Simulation summary

| compound | space group | system | functional | remark | result | expt. |
|---|---|---|---|---|---|---|
| trigermanium tetranitride (Ge3N4) | I-43d, no. 220 | carbon replacing nitrogen, 1/16 substitution | DFT (r2SCAN) | - | unit cell dimension a 6.830 Å; average of the 3 shortest interatomic distances from the doping site 1.906 Å; ΔV/V (per-atom volumes) 1.081 % | - |
| CrRu2Si | Fm-3m, no. 225 | - | DFT-PBEsol | not the ground state | unit cell dimension a 5.855 Å; ρ_calc 9.340 g/cm3; average distance from each atom to its closest neighbor 2.535 Å; min. internuclear distance 2.535 Å | - |
| IrO8Ru3 | Cmmm, no. 65 | chromium replacing ruthenium (site 2 of 2), 1/6 substitution | DFT-PBE | - | unit cell dimension a 6.394 Å; unit-cell parameter b 6.393 Å; c lattice constant 6.233 Å; average of the 6 shortest interatomic distances from the doping site 1.948 Å; ΔV/V (per-atom volumes) -0.992 % | - |
| tungsten sulfide selenide (WSeS) | P-6m2, no. 187 | vanadium replacing tungsten (next to 3 S and 3 Se), with 25% vanadium | PBE+D3(BJ) | - | unit cell dimension a 3.214 Å; c lattice constant 24.71 Å; average of the 6 shortest interatomic distances from the doping site 2.412 Å; ΔV/V (per-atom volumes) -0.984 % | - |
| K3NbO8 | I-42m, no. 121 | - | DFT (r2SCAN) | - | unit cell dimension a 6.816 Å; c lattice constant 7.744 Å | a = 6.803 Å (powder X-ray diffraction) |
| pyrite iridium disulphide | - | iron replacing iridium, 1/8 substitution | DFT-PBEsol | doubtful | unit cell dimension a 5.636 Å; average of the 6 shortest interatomic distances from the doping site 2.238 Å; ΔV/V (per-atom volumes) -2.256 % | - |
| CHf2N | R-3m, no. 166 | titanium replacing hafnium, with 7.14% titanium | DFT-PBEsol | - | unit cell dimension a 3.209 Å; c lattice constant 15.74 Å; average of the 6 shortest interatomic distances from the doping site 2.243 Å; ΔV/V (per-atom volumes) -1.127 % | - |
| Sc2In2GaN5 | R3m | O substituting for N (next to 3 In and 3 Sc), 1 in 20 | DFT-PBEsol | - | unit cell dimension a 3.182 Å; c lattice constant 38.85 Å; average of the 6 shortest interatomic distances from the doping site 2.305 Å; ΔV/V (per-atom volumes) 0.028 % | - |
| FeNb4Se8 | C2/m, no. 12 | - | PBE+D3(BJ) | - | unit cell dimension a 24.97 Å; unit-cell parameter b 3.430 Å; c lattice constant 5.913 Å; ρ_calc 7.141 g/cm3; average distance from each atom to its closest neighbor 2.496 Å; cell angle beta (conventional cell) 103.4 ° | - |
| Ni2AsBi | P-6m2 | - | DFT-PBEsol | - | unit cell dimension a 3.813 Å; c lattice constant 5.204 Å; ρ_calc 10.17 g/cm3; average distance from each atom to its closest neighbor 2.466 Å; min. internuclear distance 2.373 Å | - |
| CoAgAl | P3m1 | - | DFT-PBEsol | - | unit cell dimension a 2.764 Å; c lattice constant 6.275 Å | - |
| AlN6Sc5 | P2/m, no. 10 | carbon replacing nitrogen (site 2 of 4), 1/12 substitution | DFT (r2SCAN) | - | unit cell dimension a 5.460 Å; unit-cell parameter b 3.148 Å; c lattice constant 7.736 Å; average of the 6 shortest interatomic distances from the doping site 2.259 Å; ΔV/V (per-atom volumes) 1.025 % | - |
| Sb3ScSe2Te4 | Cm, no. 8 | - | PBE+D3(BJ) | - | unit cell dimension a 7.163 Å; unit-cell parameter b 4.136 Å; c lattice constant 19.81 Å | - |
| GeMgO5Sn | Amm2, no. 38 | - | DFT (r2SCAN) | - | unit cell dimension a 9.958 Å; unit-cell parameter b 3.800 Å; c lattice constant 9.980 Å; ρ_calc 5.200 g/cm3; average distance from each atom to its closest neighbor 1.931 Å; average distance from Ge to its 6 nearest neighbors 1.943 Å | - |
| AgSbTe2 | R-3m | - | DFT-PBE | - | unit cell dimension a 4.358 Å; c lattice constant 20.88 Å; ρ_calc 7.035 g/cm3; average distance from each atom to its closest neighbor 3.034 Å; min. internuclear distance 3.009 Å | a = 4.295, c = 21.073 Å (neutron powder diffraction); AgSbTe2 (Fm-3m): density 7.12 g/cm³ (X-ray density) |
| BrMoTe4 | P-1, no. 2 | chlorine replacing tellurium (site 3 of 4), 1/16 substitution | PBE+D3(BJ) | - | unit cell dimension a 6.668 Å; unit-cell parameter b 7.725 Å; c lattice constant 7.677 Å; average of the 3 shortest interatomic distances from the doping site 2.760 Å; ΔV/V (per-atom volumes) -0.988 % | - |
| Ag5Au | P-3m1, no. 164 | palladium replacing silver (site 2 of 3), 1/20 substitution | DFT-PBEsol | - | unit cell dimension a 2.868 Å; c lattice constant 13.99 Å; average of the 12 shortest interatomic distances from the doping site 2.853 Å; ΔV/V (per-atom volumes) -0.578 % | - |
| ordered Sc0.8Al0.2N | I4/m, no. 87 | - | DFT-PBEsol | - | unit cell dimension a 6.938 Å; c lattice constant 4.422 Å; ρ_calc 4.319 g/cm3; average distance from each atom to its closest neighbor 2.154 Å; min. internuclear distance 2.128 Å | - |
| InAlPSb | Pmm2 | - | DFT-PBEsol | - | unit cell dimension a 4.203 Å; unit-cell parameter b 4.270 Å; c lattice constant 6.011 Å | - |
| ordered CeAlGe0.5Si0.5 | Imm2, no. 44 | - | DFT-PBE | - | unit cell dimension a 4.218 Å; unit-cell parameter b 4.234 Å; c lattice constant 14.73 Å; ρ_calc 5.492 g/cm3; average distance from each atom to its closest neighbor 2.693 Å; min. internuclear distance 2.420 Å | - |
| ordered SrZr0.5Ti0.5O3 | I4/m, no. 87 | scandium replacing titanium, 1/4 substitution | DFT-PBE | - | unit cell dimension a 5.748 Å; c lattice constant 8.111 Å; average of the 6 shortest interatomic distances from the doping site 2.091 Å; ΔV/V (per-atom volumes) 1.788 % | - |
| GeBiInTe4 | - | Pb substituting for Bi in a sheet, under +1% of biaxial strain in its plane, 1 in 4 | DFT-PBE | - | unit cell dimension a 4.377 Å; distance between the outermost atomic planes 10.63 Å; average of the 6 shortest interatomic distances from the doping site 3.247 Å; ΔA_atom/A_atom 0.000 % | - |
| PdNi7Ge4Si4 | Pm | - | DFT (r2SCAN) | - | unit cell dimension a 5.310 Å; unit-cell parameter b 6.778 Å; c lattice constant 5.772 Å; cell angle beta (conventional cell) 90.15 ° | - |
| C2Hf3N | I4/mmm, no. 139 | niobium replacing hafnium (next to 2 C and 4 N), 1/15 substitution | DFT-PBEsol | - | unit cell dimension a 3.231 Å; c lattice constant 13.68 Å; average of the 6 shortest interatomic distances from the doping site 2.284 Å; ΔV/V (per-atom volumes) -0.596 % | - |
| GeSi3O8 | C2 | Al substituting for Si (site 2 of 2), 1 in 6 | DFT-PBEsol | - | unit cell dimension a 7.209 Å; unit-cell parameter b 7.195 Å; c lattice constant 6.999 Å; average of the 4 shortest interatomic distances from the doping site 1.748 Å; ΔV/V (per-atom volumes) 3.811 % | - |
| AlInO3 | R32, no. 155 | - | DFT (r2SCAN) | - | unit cell dimension a 5.185 Å; c lattice constant 13.60 Å | - |
| caesium hexafluoromanganate(IV) (Cs2MnF6) | Fm-3m, no. 225 | - | DFT-PBEsol | - | unit cell dimension a 8.887 Å | a = 8.972 Å (powder, experimental value quoted from Hoppe and Hofmann) |
| C15 Co2Ti | Fd-3m, no. 227 | vanadium replacing titanium, 1/8 substitution | DFT-PBEsol | - | unit cell dimension a 6.531 Å; average of the 16 shortest interatomic distances from the doping site 2.715 Å; ΔV/V (per-atom volumes) -0.703 % | - |
| Ga5As4Sb | Cm | Si substituting for As (site 3 of 4), 1 in 12 | DFT-PBEsol | - | unit cell dimension a 13.49 Å; unit-cell parameter b 4.039 Å; c lattice constant 9.951 Å; average of the 4 shortest interatomic distances from the doping site 2.384 Å; ΔV/V (per-atom volumes) -0.380 % | - |
| Sb2Se2Te | R-3m, no. 166 | - | PBE+D3(BJ) | - | unit cell dimension a 4.102 Å; c lattice constant 28.54 Å; ρ_calc 6.337 g/cm3; average distance from each atom to its closest neighbor 2.876 Å; average layer-to-layer distance 9.512 Å | a = 4.12, c = 29.5 Å (hexagonal, single crystal, approximate, end of single-phase solid solution range) |
| ordered Mg0.75Zn0.25O | Cmmm, no. 65 | - | DFT-PBE | - | unit cell dimension a 6.035 Å; unit-cell parameter b 8.538 Å; c lattice constant 3.023 Å | - |
| CuNi2Sn | Amm2, no. 38 | - | DFT-PBE | - | unit cell dimension a 4.297 Å; unit-cell parameter b 5.359 Å; c lattice constant 9.353 Å | - |